{"formula": "naphthalene (C10H8)", "case": "under 1 GPa pressure", "xc": "TASK", "computed band gap [eV]": 3.6, "experimental value": "C10H8 (P21/c) at ambient pressure: band gap = 5.0 eV (lower end of the quoted range of measured gaps)"}
{"formula": "NbAlF3", "sg": "Pm-3m", "xc": "LDA (VWN)", "computed band gap [eV]": 0.0}